HSE predicts that the (10-10) hexagonal thallium cobalt trichloride surface in P6_3/mmc, hexagonal (11.7 Å film) (remark: doubtful: this k-mesh is coarse for a metal) has an IP of 7.13 eV. r²SCAN predicts that the (10-10) trigonal Co3AuSn2 surface in P-3m1, trigonal (11.2 Å film) has a magnetization M of 0.73 μB per atom. HSE predicts that an oxygen substitutional on nitrogen (next to 3 Hf, 1 Sc and 2 Zr) in monoclinic ScHf2ZrN4 in P2/m, monoclinic (1 in 16) has an electronic density of states near the Fermi level (within about 0.4 eV) of 0.234 states/eV per atom. r²SCAN gives a gallium substitutional on indium in tetragonal ordered In0.8Al0.2As in I-4, tetragonal (1 in 16) a substitutional energy of -0.03 eV. HSE gives a neutral Ag-on-In antisite in Mg9AgIn2 in P4/mmm (48-atom cell) an electronic density of states near the Fermi level (within about 0.4 eV) of 0.364 states/eV per atom. GGA-PBEsol predicts that the (010) monoclinic Co2Hf3Ge4 surface in C2/m, monoclinic (7.9 Å film) has a work function φ of 4.47 eV. HSE gives the (001) orthorhombic TiNb2Ge6 surface in C222, orthorhombic (6.8 Å film) an electronic density of states near the Fermi level (within about 0.2 eV) of 0.724 states/eV per atom. PET-OMat-S (machine-learned potential) predicts that a titanium substitutional on lead in α-lead monoxide (1 in 16) (remark: doubtful: it includes the strain energy of another functional's geometry) has a substitutional energy of -2.33 eV. mBEEF gives a tungsten substitutional on zirconium (site 1 of 2) in tetragonal ordered Hf0.25Zr0.5Ti0.25N in P4mm, tetragonal (1 in 8) an electronic density of states near the Fermi level (within about 0.4 eV) of 0.363 states/eV per atom. r²SCAN gives a neutral vacancy on the arsenic sublattice (site 3 of 3) in monoclinic ordered Ga0.75Al0.25As0.375Sb0.625 in Pm, monoclinic (32-atom cell, from the pure elements) (remark: doubtful: it includes the strain energy of another functional's geometry) a formation energy E_f of 3.82 eV. HSE gives the (001) surface of Sr2AlO4 in I4/mmm (6.2 Å film) (remark: doubtful: it includes the strain energy of another functional's geometry) a specific surface energy of 0.57 J m⁻². PET-MAD-S 1.6 (machine-learned potential) predicts that a neutral vacancy on the titanium sublattice (site 2 of 3) in monoclinic Ti3PtSi4 in Pm, monoclinic (32-atom cell, from the pure elements) has a formation energy E_f of 2.30 eV. MACE-MPA-0 (machine-learned potential) predicts that the (100) tetragonal Y2ScTe2 surface in P4/mbm, tetragonal (12.0 Å film) has a specific surface energy of 0.86 J m⁻². HSE gives AlGaTeSe4 in I-4 a cell volume per atom of 27.0 Å^3/atom. HSE predicts that a (110)-oriented film of Mg2Sc2MnS6 (about 10 Å thick (on the ordered crystal's own axes), with Se for the outermost S) has a magnetization M of 0.45 μB per atom. r²SCAN+rVV10 gives a lead substitutional on indium in h-yttrium indium oxide (1 in 6) a theoretical largest gap near EF of 1.211 eV and a theoretical energy gap between occupied and unoccupied states of 0.000 eV. As measured, undoped YInO3 (P63cm) has a band gap of 3.8 eV (powder, diffuse reflectance edge). HSE predicts that the (010) orthorhombic Y3Zn2Al3 surface in Cmcm, orthorhombic (10.5 Å film) has an electronic density of states near the Fermi level (within about 0.2 eV) of 0.389 states/eV per atom. HSE predicts that YLuTa2O8 in I-4 has a strong-absorption onset (α = 10 μm⁻¹) of 6.480 eV, a reflectance at 589 nm of 11.46 %, a n(589 nm) of 2.024, an Im(ñ) at 589 nm of 0.000, a n(193 nm) of 2.726 and an Im(ñ) at 193 nm of 0.108. r²SCAN predicts that a neutral H interstitial in Pt2S2SeTe in P3m1 (36-atom cell) has an electronic density of states near the Fermi level (within about 0.4 eV) of 0.222 states/eV per atom. MS1 predicts that the (010) monoclinic LiCaGaN2 surface in P2_1/c, monoclinic (13.8 Å film) has a theoretical band gap of 2.08 eV. r²SCAN gives Li substituting for Ge in A15 V3Ge in Pm-3n (1 in 8) an a-axis length of 4.737 Å, a mean dopant–neighbour distance over the 12 closest atoms of 2.681 Å and a ΔV_atom/V_atom of 0.041 %. MACE-MPA-0 (machine-learned potential) predicts that tetragonal Pt3NiAl4 in P4/mmm, tetragonal (remark: doubtful: it relaxed to a cell whose proportions differ from the given one's by over 8%) has a formation energy per atom of -0.87 eV per atom. GAM predicts that a bismuth substitutional on indium (11-fold site) in trigonal Ni2In3 in P-3m1, trigonal (1 in 18) (remark: doubtful: it includes the strain energy of another functional's geometry) has a substitutional energy of 0.53 eV. HSE predicts that tetragonal CoPtNi2Al4 in P4mm, tetragonal has a theoretical band gap of 0.00 eV. r²SCAN-L gives a hafnium substitutional on titanium (site 1 of 3) in tetragonal Ti5Rh3 in P4/mmm, tetragonal (1 in 20) (remark: doubtful: it includes the strain energy of another functional's geometry) a substitutional energy of -0.04 eV. TM predicts that a niobium substitutional on tantalum in trigonal TaSn3S7Se in P3m1, trigonal (1 in 4) (remark: doubtful: it includes the strain energy of another functional's geometry) has a substitutional energy of -0.11 eV. HSE predicts that the (001) surface of Fe3N2 in Pnma (5.5 Å film) (remark: doubtful: it includes the strain energy of another functional's geometry) has a specific surface energy of 1.64 J m⁻². GGA-PBEsol predicts that an iron substitutional on aluminum in hexagonal Nb4AlC3 in P6_3/mmc, hexagonal (16.7% Fe) has an electronic density of states near the Fermi level (within about 0.4 eV) of 0.304 states/eV per atom, an electron spin polarization in an energy window around EF of -17.49 %, a total spin magnetic moment of the cell of 3.072 μB and a maximum atom-resolved spin moment of 2.870 μB. HSE gives neutral nickel on the titanium site (site 2 of 2) in orthorhombic Ti3Rh2NiGaAl2 in Amm2, orthorhombic (27-atom cell, from the pure elements) (remark: doubtful: it includes the strain energy of another functional's geometry) a formation energy E_f of 2.10 eV. HSEsol predicts that the (110) surface of GaO in Imm2 (8.6 Å film) has a theoretical band gap of 0.00 eV. PET-OMat-S (machine-learned potential) gives Fe3Pd5 in Cmmm a cell volume per atom of 13.5 Å^3/atom. HSE predicts that triclinic BaPtS6 in P-1, triclinic has a cell volume per atom of 30.1 Å^3/atom.